{"compound": "rhombohedral Te₂Se", "space_group": "R3m", "system": "Bi atom occupying a Se lattice site, 1 out of 16", "method": "r2SCAN+D3(BJ)", "cell parameter a [Å]": 4.069, "c-axis length [Å]": 19.54, "average bond length at the dopant site (3 nearest neighbors) [Å]": 3.049, "ΔV_atom/V_atom [%]": 0.131}
{"compound": "orthorhombic V₂TaSi₆", "space_group": "C222", "method": "r²SCAN", "mean density of states in a window of roughly ±0.2 eV centred on EF [states/eV per atom]": 0.450}
{"compound": "orthorhombic Ga₄Au₂YCa", "space_group": "Amm2", "method": "r2SCAN+SOC", "mean density of states in a window of roughly ±0.4 eV centred on EF [states/eV per atom]": 0.253}
{"compound": "ZnAl5S8", "space_group": "I-4m2", "system": "neutral S vacancy (next to 3 Al and 1 Zn), 28-atom cell", "method": "vdW-DF2", "mean density of states in a window of roughly ±0.4 eV centred on EF [states/eV per atom]": 0.173}
{"compound": "cubic Bi₃Ba(3 1 1) slab", "space_group": "Pm3̄m", "system": "4.6 Å slab", "method": "r²SCAN", "mean density of states in a window of roughly ±0.2 eV centred on EF [states/eV per atom]": 0.514}
{"compound": "trigonal Bi₄SeS", "space_group": "P3̄m1", "system": "I atom occupying a Se lattice site, 1 out of 6", "method": "HSE06", "mean density of states in a window of roughly ±0.4 eV centred on EF [states/eV per atom]": 0.360}
{"compound": "tetragonal Ga₂In₄PdLa", "space_group": "P4/mmm", "system": "neutral O interstitial defect, relative to the pure elements, supercell of 32 atoms", "method": "HSE06", "remark": "doubtful: it includes the strain energy of another functional's geometry", "formation enthalpy [eV]": -2.23}
{"compound": "MnFe3Co3", "space_group": "Fmm2", "system": "Cr substituting for Mn, 14.3% Cr", "method": "GGA-PBEsol", "remark": "doubtful", "mean density of states in a window of roughly ±0.4 eV centred on EF [states/eV per atom]": 1.152, "spin polarisation near the Fermi level [%]": -25.82, "net spin magnetic moment per cell [μB]": 94.84, "maximum site-projected spin moment [μB]": 2.562}
{"compound": "rock-salt SrO", "system": "Ir atom occupying a Sr lattice site, 1 out of 27", "method": "GGA-PBEsol", "computed electronic gap between occupied and empty levels [eV]": 0.000}
{"compound": "hexagonal ZnIn2S4", "space_group": "P-3m1", "system": "Hg substituting for In (6-fold site), 1 in 12", "method": "HSE06+D3(BJ)", "computed electronic gap between occupied and empty levels [eV]": 0.000, "maximum site-projected spin moment [μB]": 0.176}
{"compound": "orthorhombic V₂WTaS₈", "space_group": "Pmm2", "system": "Fe atom occupying a vanadium lattice site (site 1 of 2), 1 out of 4", "method": "rVV10", "mean density of states in a window of roughly ±0.4 eV centred on EF [states/eV per atom]": 0.384, "spin polarisation near the Fermi level [%]": 0.44, "net spin magnetic moment per cell [μB]": 0.940, "maximum site-projected spin moment [μB]": 0.557}
{"compound": "rhombohedral CuFeO₃(0001) slab", "space_group": "R3̄", "system": "18.2 Å slab", "method": "LDA+U", "remark": "not the ground state", "net magnetic moment μ [μ_B/atom]": 0.60}
{"compound": "SrMg2InGe", "space_group": "I4mm", "system": "neutral Sr vacancy, 25-atom cell, from the pure elements", "method": "r2SCAN+rVV10", "formation enthalpy [eV]": 3.02}
{"compound": "wurtz-stannite CdAg₂SiS₄", "system": "vanadium atom occupying an Ag lattice site, 1 out of 8", "method": "HSE06", "remark": "doubtful", "computed largest eigenvalue gap in the neighborhood of the Fermi level [eV]": 0.723, "observed": "undoped CdAg2SiS4 (Pmn21): band gap 2.56 eV (powder, diffuse reflectance)"}
{"compound": "cubic AlFe₄W", "space_group": "F4̄3m", "system": "Ga atom occupying an Al lattice site, 1 out of 4", "method": "r²SCAN", "substitutional energy [eV]": 0.60}
{"compound": "monoclinic V₂Nb₃N₅", "space_group": "Cm", "method": "r²SCAN", "cell parameter a [Å]": 7.473, "length of lattice vector b [Å]": 2.886, "c-axis length [Å]": 9.724, "ρ [g cm⁻³]": 7.483, "mean NN distance [Å]": 2.139, "angle between the a and c axes of the conventional cell [deg]": 107.5}